## Al1 C1 N1 W1 in P3m1, trigonal
OFR2 results
volume: 11.8 Å³/atom

## Hg-Hf-Pd compound HgHfPd in P4/nmm, tetragonal
HSE06 results
density of states within about 0.2 eV of the Fermi level: 0.442 states/eV per atom

## cubic strontium fluoride
PET-MAD-S 1.6 (machine-learned potential) results
volume: 16.2 Å³/atom
measured: volume 15.54 Å³/atom (diffraction)

## Fe2O5 in C2/m, on the lattice of Ru2O5
PBEsol+DMFT results
largest lasting moment of a d shell in the paramagnet: 2.847 μB
largest instantaneous moment of a d shell: 3.158 μB

## Ca2Zn2SiAs in P-6m2
HSE06 results
computed band gap: 0.00 eV

## Ta2NbW3C3 in P3m1
r²SCAN results
density of states within about 0.2 eV of the Fermi level: 0.319 states/eV per atom

## cesium copper selenide (CsCuSe) in Cmcm, orthorhombic, uniaxial [100] strain of +2.4%
HSE06 results
volume: 38.3 Å³/atom

## T′-lanthanum cuprate, biaxially strained by +1% in the (110) plane
OFR2 results
computed band gap: 0.00 eV

## ordered Ba0.5Sr0.5Ga in P4/mmm, tetragonal
r²SCAN results
volume: 31.6 Å³/atom

## NiF3 (nickel trifluoride) in R-3c, rhombohedral, fixed PdF3 cell
r²SCAN results
lowest optical phonon at the zone centre (negative if imaginary): -402.9 cm⁻¹

## hexagonal zinc telluride in P63mc, hexagonal
bond-order (force field) results
lowest optical phonon at the zone centre (negative if imaginary): 58.82 cm⁻¹

## PtB (platinum monoboride) in I41/amd, tetragonal
r2SCAN+SOC results
density of states within about 0.2 eV of the Fermi level: 0.462 states/eV per atom

## SrWO4 (strontium tungstate) in P2/c, monoclinic
PBEsol results
density: 6.750 g/cm³
mean distance to the nearest neighbour: 1.942 Å
lattice constant a: 5.387 Å
lattice constant b: 5.774 Å
lattice constant c: 5.329 Å
β of the conventional cell: 95.26 °
measured: SrWO4 (scheelite, I41/a): density 6.354 g/cm³

## lithium copper fluoride (LiCuF2) in R-3m, rhombohedral
evGW0@r2SCAN results
computed smallest direct gap: 4.464 eV

## ordered Sc2Hf0.5Ti0.5Ir3 in C2/m, monoclinic
PBEsol+DMFT results
largest lasting moment of a d shell in the paramagnet: 0.086 μB
largest instantaneous moment of a d shell: 1.545 μB
mass enhancement of the quasiparticles: 1.032

## W3Mo in Ama2
HISS+SOC results
remark: doubtful
density of states within about 0.2 eV of the Fermi level: 0.201 states/eV per atom